We ran SG4 on Si₆C₃Sn₂Ge (space group Fmm2) and found that its mean atomic volume is 17.6 Å^3/atom.

We ran GAM on MoKCs₂BrF₅ (space group I4mm) and found that its mean atomic volume is 25.0 Å^3/atom.

When PbFrF₃ (space group Pm3̄m) is calculated with r²SCAN, the mean atomic volume is 22.9 Å^3/atom.

We ran r2SCAN+D3(BJ) on Te (space group P3₁21) (at 2 GPa) and found that its mean atomic volume is 31.8 Å^3/atom. As measured, Te (P3221) at ambient pressure has a volume of 33.77 Å³/atom (diffraction).